{"compound": "fergusonite lanthanum niobate", "method": "r2SCAN meta-GGA", "remark": "doubtful", "conduction-band effective mass [mₑ]": 1.33}
{"compound": "Fe3Ta2Zr", "space_group": "P4/mmm", "system": "+2.4% biaxial strain in (001), no Poisson relaxation", "method": "SCAN", "net magnetic moment μ [Bohr magnetons per atom]": 0.39}
{"compound": "AuCoNa2O4", "space_group": "Pm", "system": "P = 4 GPa", "method": "DFT (PBEsol)", "largest local spin magnetic moment μ_spin [μ_B]": 1.474}
{"compound": "ilmenite-type nickel titanate", "system": "P = 4 GPa", "method": "r2SCANh", "net magnetic moment μ [Bohr magnetons per atom]": 0.40, "experiment": "NiTiO3 (R-3) at ambient pressure: saturation moment per atom = 0.446 μB (in a saturating field, 1.5 K, pulsed-field magnetisation)"}
{"compound": "Ba2C2I", "space_group": "C2/c", "method": "HSE06 hybrid DFT", "calculated band gap Eg [eV]": 0.00}
{"compound": "CuLiMn4Pt2", "space_group": "C222", "method": "HSE06 hybrid DFT", "net magnetic moment μ [Bohr magnetons per atom]": 0.03}
{"compound": "Ba2Cu3Ga4Pd", "space_group": "P-4m2", "method": "DFT (PBEsol)", "formation enthalpy [eV atom⁻¹]": -0.34}
{"compound": "MoPdSe4", "space_group": "P2_1/c", "method": "DFT (PBEsol)", "volume [Å³ per atom]": 19.0}
{"compound": "CdI3Na", "space_group": "R-3", "system": "under biaxial strain of -2% in the (0001) plane", "method": "vdW-DF2", "conduction-band effective mass [mₑ]": 0.25}
{"compound": "PtSn2", "space_group": "I4/mcm", "method": "r2SCAN meta-GGA", "mean density of states in a window of roughly ±0.2 eV centred on EF [states/eV per atom]": 0.458}
{"compound": "AlIn3N2Sb2", "space_group": "Cm", "method": "HSE06 hybrid DFT", "mean density of states in a window of roughly ±0.2 eV centred on EF [states/eV per atom]": 0.313}
{"compound": "CuNb7", "space_group": "I4/mmm", "method": "r2SCAN meta-GGA", "mean density of states in a window of roughly ±0.2 eV centred on EF [states/eV per atom]": 0.985}
{"compound": "Al2Ga4InN7", "space_group": "R3m", "method": "DFT (PBEsol)", "calculated Eg (direct) [eV]": 0.863}
{"compound": "CoNiRu", "space_group": "P3m1", "method": "DFT (PBEsol)", "volume [Å³ per atom]": 11.6}
{"compound": "C3H5F5NNb", "space_group": "Pna2_1", "method": "r2SCAN+rVV10", "formation enthalpy [eV atom⁻¹]": -1.40}
{"compound": "ZrAgSb", "space_group": "Pnma", "method": "r2SCAN meta-GGA", "ΘD (elastic) [K]": 245.8}